Simulation summary

ilmenite-type CaSnO3 by PBE+D3(BJ) -> calculated minimum vertical band gap 3.041 eV
TiBr4 (C2/c), +2.4% biaxial strain in the (001) plane by DFT-LDA -> calculated minimum vertical band gap 1.796 eV
SrMgSe2 (R-3m, No. 166), (0001) biaxial strain, ε_∥ = +1.5%, ε_⊥ = 0 by PBEsol+D3 -> calculated minimum vertical band gap 2.172 eV
cubic CsPbF3 (Pm-3m, No. 221) by GW (G0W0@PBE) -> calculated minimum vertical band gap 4.662 eV
SnGe2Se3 (C2/m, No. 12), under an applied pressure of 6 GPa by PBEsol0 (remark: doubtful: the gap is so narrow that the bands may be crossed or inverted) -> calculated minimum vertical band gap 0.111 eV
BaBrI (P3m1, No. 156) by rev-vdW-DF2 -> calculated minimum vertical band gap 3.761 eV [experiment: BaBrI (Pnma): band gap 5.58 eV (measured exciton peak)]
Sn2TiS3Se3 (P3m1, No. 156) by PBE+D3(BJ) -> calculated minimum vertical band gap 0.321 eV
SnSi6C7 (R3m, No. 160), under an applied pressure of 4 GPa by DFT (PBEsol) -> calculated minimum vertical band gap 2.234 eV
KCl, (001) in-plane biaxial strain of -2.4% by PBE0@PBE -> calculated minimum vertical band gap 7.228 eV [experiment: unstrained KCl (rocksalt, Fm-3m): band gap 8.4 eV]
ordered W0.25Mo0.75Te2 (P-6m2, No. 187), +1% [1-100] uniaxial strain by HSE06@PBE -> calculated minimum vertical band gap 1.331 eV
MgCd2SeTe2 (P3m1) by GW (G0W0@PBE) -> calculated minimum vertical band gap 1.077 eV
PtS2, sheet by DFT (PBEsol) -> calculated minimum vertical band gap 1.915 eV
PbZrO2Se (P4/mmm), at 5 GPa by HSE06@PBE -> calculated minimum vertical band gap 1.356 eV
CaCl2 (Fm-3m, No. 225) by r2SCAN meta-GGA -> calculated minimum vertical band gap 5.441 eV [experiment: CaCl2 (Pnnm): band gap 10.5 eV (single crystal, XPS and quantum yield)]
ordered Ge0.25Si0.75O2 (Fmm2, No. 42), under an applied pressure of 3 GPa by r2SCAN meta-GGA -> calculated minimum vertical band gap 5.627 eV
B2NP (R3m, No. 160) by LAK -> calculated minimum vertical band gap 1.760 eV
ordered Ge0.5Sn0.25Si0.25O2 (Pm, No. 6) by HSE06@PBE -> calculated minimum vertical band gap 3.593 eV
LaLuO3 (Pnma, No. 62) by HSE06@PBE -> calculated minimum vertical band gap 7.529 eV [experiment: optical gap 5.6 eV (perovskite)]
Mg3S2Se (P-6m2) by GW (G0W0@PBE) -> calculated minimum vertical band gap 3.226 eV
ordered PbZr0.5Ti0.5O3 (Pmm2, No. 25), (010) in-plane biaxial strain of +1.5% by PBE0 -> calculated minimum vertical band gap 4.360 eV
Rb4Ca3CdCl12 (Im-3m, No. 229), +1.5% [001] uniaxial strain by DFT (PBE) -> calculated minimum vertical band gap 4.677 eV
ZnTe, (001) in-plane biaxial strain of +1.5% by GW (G0W0@PBE) -> calculated minimum vertical band gap 2.110 eV [experiment: unstrained ZnTe (F-43m): band gap 2.26 eV]
ordered InP0.5As0.5 (P3m1, No. 156) by GW (G0W0@PBE) -> calculated minimum vertical band gap 0.607 eV
ordered In0.5Ga0.5N (Pmn2_1, No. 31) by RPBE -> calculated minimum vertical band gap 0.475 eV [experiment: In0.5Ga0.5N (alloy, wurtzite, P63mc): band gap 1.75 eV (film, 295 K, optical absorption)]
ordered LiTa0.5Nb0.5Se3 (R3, No. 146) by HSE06@PBE -> calculated minimum vertical band gap 1.723 eV
MgCdTe2 (R3m) by PBE+D3(BJ) -> calculated minimum vertical band gap 1.162 eV
C40 CrSi2, under an applied pressure of 3 GPa by GW (G0W0@PBE) -> calculated minimum vertical band gap 0.718 eV [experiment: CrSi2 (P6222) at ambient pressure: smallest direct gap 0.67 eV (optical absorption)]
MgAl2ZrO6 (P4/mmm, No. 123) by GW (G0W0@PBE) -> calculated minimum vertical band gap 4.210 eV
InGa2N3 (P3m1, No. 156) by DFT (PBEsol) -> calculated minimum vertical band gap 0.462 eV
BaCO3 (R32, No. 155) by DFT-LDA -> calculated minimum vertical band gap 4.115 eV
ordered BeTe0.25Se0.75 (P-43m, No. 215) by DFT (PBE) -> calculated minimum vertical band gap 2.080 eV
SnZnSe2, isolated sheet, in the SnZnS2 lattice by HSE06@PBE -> calculated minimum vertical band gap 2.101 eV